First-principles data

* LiSrN (P42/mmc, #131): r2SCAN with independent particles and rev-vdW-DF2's gap independent-particle electronic dielectric constant 6.55, difference in optical absorption threshold between polarizations 0.39 eV
* K3VO4 (Pmn21, #31): r2SCAN, averaged at 300 K avg. m_h* 23.44 mₑ
* In4Sn (P-3m1): r2SCAN+rVV10 hyperbolic bandwidth 0.00 eV, metric chroma (C*) 0.00, L* value 96, a* (redness/greenness) 0.00, b* color value (+ yellow, − blue) 0.00, minimum principal-axis plasma energy ħω_p,min 8.93 eV
* Ga2SnCl8 (C2/m, #12): optB86b-vdW net spin moment 0.00 μB per atom
* BaCdSnAs (P4/nmm, #129): r2SCAN average volume per atom 30.1 A^3/atom
* ZrO2 (Pca21): DD-r2SCANH with spin-orbit coupling calculated bandgap 6.17 eV [experimental value: ZrO2 (P21/c): band gap 5.5 eV]
* Ca2Hg (Pnma, #62): r2SCAN formation energy -0.45 eV/atom [experimental value: formation enthalpy -0.415 eV/atom (298 K, Knudsen effusion mass spectrometry)]
* MgAl2As2Se4 (P-3m1): optB86b-vdW mass density 4.09 g/cm^3, energy relative to competing phases 52 meV per atom
* PdCl2 (Pnnm, #58): r2SCAN average volume per atom 26.0 A^3/atom [experimental value: volume 23.33 Å³/atom (diffraction)]
* Cs2Cd3Te4 (Ibam): r2SCAN average volume per atom 39.5 A^3/atom [experimental value: volume 37.08 Å³/atom (diffraction)]
* GeSe2 (Pna21, #33): r2SCAN+D4 with independent particles and r2SCAN+D4's gap independent-particle electronic dielectric constant 7.89, difference in optical absorption threshold between polarizations 0.13 eV
* LaYCF (R3m): r2SCAN mass density 6.04 g/cm^3, energy relative to competing phases 69 meV per atom, cohesive energy E_c 5.84 eV/atom, Fermi-level density of states 0.38 per eV per atom
* CaPdIn4 (Pmma, #51): r2SCAN net spin moment 0.00 μB per atom
* NaInSnTe4 (I-4, #82): r2SCAN with spin-orbit coupling CBM Rashba splitting parameter calculated with r²SCAN 0.23 eV Å, r2SCAN Rashba coefficient α_R at the valence band maximum 0.44 eV Å, valence-band-edge valley splitting calculated with r²SCAN 0.000 meV
* PbGeBr2Cl2 (P21/m, #11): rev-vdW-DF2 formation energy -0.94 eV/atom
* PtGeSe (Pca21, #29), temperature: 300: Boltzmann equation in PET-MAD, on a structure that the potential relaxed and DFT didn't direction-averaged lattice thermal conductivity at room temperature from the phonon BTE with a machine-learning interatomic potential 15.87 W/m-K, κ_L along the highest-κ_L direction (BTE, MLIP, 300 K) 17.27 W/m-K, κ_L along the lowest-κ direction at room temperature (MLIP, BTE) 13.89 W/m-K, κ_L anisotropy (max/min) at room temperature from the phonon BTE with an ML potential 1.24, mean phonon thermal conductivity κ_ph at room temperature for isotopically pure material (Boltzmann transport, machine-learned force field) 16.34 W/m-K, MLIP-predicted mean relative line width of the phonon modes at room temperature from the Peierls-Boltzmann equation 0.4 %
* NbW2B4 (Immm, #71): r2SCAN formation energy -0.53 eV/atom
* CsPO2S (P-1): r2SCAN+rVV10 average volume per atom 22.6 A^3/atom [experimental value: CsPO2S (P21/c): volume 23.69 Å³/atom (diffraction)]
* KScSe2 (R-3m, #166): r2SCAN+rVV10 lowest optical phonon frequency 114 1/cm, highest optical phonon frequency for q → 0 including the nonanalytic term 299 1/cm, total hyperbolic bandwidth 116 1/cm
* FeAsS (P21/c): r2SCAN net spin moment 0.00 μB per atom
* WAl4 (Im-3m, #229): r2SCAN net spin moment 0.00 μB per atom
* Yb3SiO (Pnma, #62): r2SCAN+rVV10 mass density 9.49 g/cm^3, energy relative to competing phases -15 meV per atom, cohesive energy E_c 4.57 eV/atom, Fermi-level density of states 0.39 per eV per atom
* TiSnO4 (Pc, #7): r2SCAN+rVV10 maximum phonon frequency ω_max at the Gamma point (no NAC) 808 1/cm, Raman shift of the strongest line from 120 to 400 cm⁻¹ 276 1/cm, differential Raman cross-section per unit volume of the most intense peak between 120 and 400 cm⁻¹ 504.2 10⁻⁹ per cm and steradian, Raman efficiency summed over all non-longitudinal modes between 120 and 400 cm⁻¹ 2409.4 10⁻⁹ per cm and steradian, area of the most intense Raman band in the 120–400 cm⁻¹ range as a percentage of the full-spectrum area 12 %
* TaI2Cl2 (Immm): r2SCAN with independent particles and optB86b-vdW's gap, where absorption reaches 1 per μm (remark: 0.62 eV above the gap) photon energy at α = 1 × 10⁴ cm⁻¹ 1.65 eV
* ZrTe2Se (P21/m, #11): r2SCAN+rVV10 negative of the ratio of the real to the imaginary part of the permittivity at 1550 nm 0.00, reflectance (1550 nm) 38 %, reflectance contrast between polarisations at 1550 nm 20 points
* Cd3PCl3 (P-3m1, #164): HSE06 calculated minimum direct band gap 3.06 eV
* ZrSiSb (Pnma): r2SCAN planar-surface α_s 52 %, negative of the ratio of the real to the imaginary part of the permittivity at 633 nm 0.00, reflectance (633 nm) 41 %
* wurtzite-derived MgGeN2, temperature: 300, mass of: Ge, mass: 28.1: Boltzmann equation in r2SCAN+rVV10, with Ge's mass set to 28.1 Tr(κ_ph)/3 at room temperature from the phonon Boltzmann equation at the r2SCAN level, with one atomic species assigned a different mass 78.58 W/m-K, largest principal value of the r2SCAN BTE lattice thermal conductivity tensor at room temperature with the mass of one element artificially altered 81.49 W/m-K, minimum over directions of the lattice thermal conductivity κ_l at room temperature from r2SCAN Boltzmann transport with mass substitution on one element 75.33 W/m-K, ratio of κ_ph along the most conductive direction to that along the least conductive at room temperature with one element assigned a different mass (Boltzmann transport, r²SCAN meta-GGA) 1.08, isotopically pure average lattice thermal conductivity at room temperature (r2SCAN, BTE, one element's mass changed) 84.83 W/m-K, mean relative phonon linewidth at room temperature (BTE, r2SCAN, one element's mass changed) 0.4 %
* Rb4Hg3Sn3F18 (C2/m, #12): r2SCAN+rVV10 with independent particles and HSE06's gap independent-particle electronic dielectric constant 2.90, difference in optical absorption threshold between polarizations 1.41 eV, absorption coefficient at 589 nm 0.00 per μm
* Zr6RuPb2 (P-62m, #189): r2SCAN average volume per atom 22.4 A^3/atom
* ZrCd (P4/nmm): r2SCAN formation energy -0.14 eV/atom
* RhReAs2Te2 (Pc, #7): r2SCAN+rVV10 formation energy -0.35 eV/atom